- PbCaO2 (P-6m2): MACE-MPA-0 (machine-learned potential) cell volume per atom 16 A^3/atom
- WSTe (R3m, #160): r2SCAN+rVV10 cell volume per atom 21 A^3/atom
- ZrS2, sheet, +0.75% in-plane biaxial strain: r²SCAN lowest optical-branch frequency at the BZ center (negative for an imaginary mode) 155.6 cm^-1
- Rb3NaMg4F12 (Im-3m), +2.25% biaxial strain in the (111) plane, other dimensions held: GGA-PBE average nearest-neighbor distance 2.240 angstrom, minimum first-shell coordination distance d_min of Na 2.867 angstrom, d_max from Na to its first coordination shell 2.925 angstrom
- PtAgCuAl (Pmmm, #47), under uniaxial strain of -0.8% in the [010] direction: SevenNet-l3i5 (machine-learned potential) E_strained − E_unstrained 0.224 meV atom⁻¹, uniaxial normal stress (compression negative) -0.599 GPa
- hcp La (P63/mmc): r2SCAN+rVV10 DOS within ~0.2 eV of E_F 1.741 states/eV per atom
- Mg4OsN4 (P-43m, #215): LDA calculated E_g 0.0 eV
- Cs2SeBr6 (Fm-3m, #225): GGA-PBEsol cell volume per atom 34 A^3/atom
- GaInAsBi (P3m1, #156), using the GaInAsSb cell parameters: GGA-PBE calculated E_g 0.0 eV
- GeZn2O3 (Cm): RPBE calculated min. direct gap 1.581 eV
- PdPtSbBi (P3m1, #156): MACE-MPA-0 (machine-learned potential) elastic constant C44 25.09 GPa
- Co3Cu2 (Immm), +1.6% uniaxial strain along [100], other dimensions held: LDA magnetization M 0.9 Bohr magnetons per atom
- AuBiF4 (Cmmm): r²SCAN (remark: doubtful) hole effective mass (harmonic mean over directions) 2.859 m_0
- GeSi5N8 (Pm, #6), (100) biaxial strain, ε = -2.25%: MACE-MPA-0 (machine-learned potential) cell volume per atom 11 A^3/atom
- TiWN2 (P-6, #174): r²SCAN cell volume per atom 11 A^3/atom
- Cd4SSe2Te (Cm, #8): BLYP formation energy per atom -0.6 eV/atom
- GeSi2 (P-3m1, #164), (0001) biaxial strain, ε = +1%: Tersoff (force field) lowest optical-branch frequency at the BZ center (negative for an imaginary mode) 110.8 cm^-1
- B2 CoAl (Pm-3m, #221), (001) biaxial strain, ε = -2%: GGA-PBE (remark: without LO-TO splitting) highest optical phonon frequency at Γ 341 cm^-1
- spinel NiCr2O4 (Fd-3m, #227), under uniaxial strain of -2.25% in the [001] direction: GGA-PBEsol crystal density 5.450 g cm⁻³, average nearest-neighbor distance 1.946 angstrom, minimum first-shell coordination distance d_min of Cr 1.955 angstrom, d_max from Cr to its first coordination shell 1.965 angstrom, strain averaged over the two transverse directions 0.917 % [measured: unstrained NiCr2O4 (spinel, Fd-3m): density = 5.27 g/cm³]
- Ga (C2/c): GGA-PBE (remark: doubtful) average band velocity magnitude at E_F 13.74 10⁵ m/s
- PtNi2 (Cmmm, #65): WC (remark: doubtful: it includes the strain energy of another functional's geometry) relative energy vs. I4/mmm ordering -34.95 meV atom⁻¹
- PdPtGeSi (Pm, #6): GGA-PBEsol ⟨d⟩ from the Pt site to its 10 NNs 2.697 angstrom
- GeIn2S2Te2 (Imm2), on the lattice of GeSb2S2Te2: GGA-PBEsol DOS within ~0.2 eV of E_F 0.325 states/eV per atom
- KMgSb (P4/nmm), -2% biaxial strain in the (001) plane: GGA-PBE (remark: without LO-TO splitting) highest optical phonon frequency at Γ 268 cm^-1
- monoclinic Cr3Se4 (C2/m), +1.6% uniaxial strain along [010]: GGA-PBE unit cell dimension a 13.28 angstrom, b 3.732 angstrom, unit-cell parameter c 6.404 angstrom, crystal density 5.559 g cm⁻³, average nearest-neighbor distance 2.550 angstrom, minimum first-shell coordination distance d_min of Se 2.513 angstrom [measured: Cr3Se4 (C2/m): b = 3.607 Å (diffraction, on the paper's own axes); unstrained Cr3Se4 (monoclinic, NiAs-related, C2/m): density = 5.818 g/cm³ (X-ray density, X-ray diffraction)]
- α-NaFeO2-type KBiS2: SevenNet-l3i5 (machine-learned potential) (remark: without LO-TO splitting) highest optical phonon frequency at Γ 232 cm^-1
- HfZrO4 (P-421m, #113): GGA-PBEsol calculated E_g 3.8 eV
- TiBiFe2O6 (R3, #146), pressure: 12 GPa: GGA-PBEsol calculated E_g 0.0 eV
- Pb3SSe2 (C2/m, #12): AM05 (remark: doubtful: it includes the strain energy of another functional's geometry) formation energy per atom -0.5 eV/atom
- WMo3Ni4 (P-6m2, #187): WC DOS within ~0.2 eV of E_F 1.015 states/eV per atom
- Zn4SbAs (P4mm): GGA-PBE calculated E_g 0.0 eV
- R8 Ge: GGA-PBE unit cell dimension a 10.02 angstrom, unit-cell parameter c 5.970 angstrom, crystal density 5.575 g cm⁻³, average nearest-neighbor distance 2.512 angstrom, minimum first-shell coordination distance d_min of Ge 2.507 angstrom, d_max from Ge to its first coordination shell 2.562 angstrom [measured: Ge (cubic, Fd-3m): density = 5.323 g/cm³ (298 K)]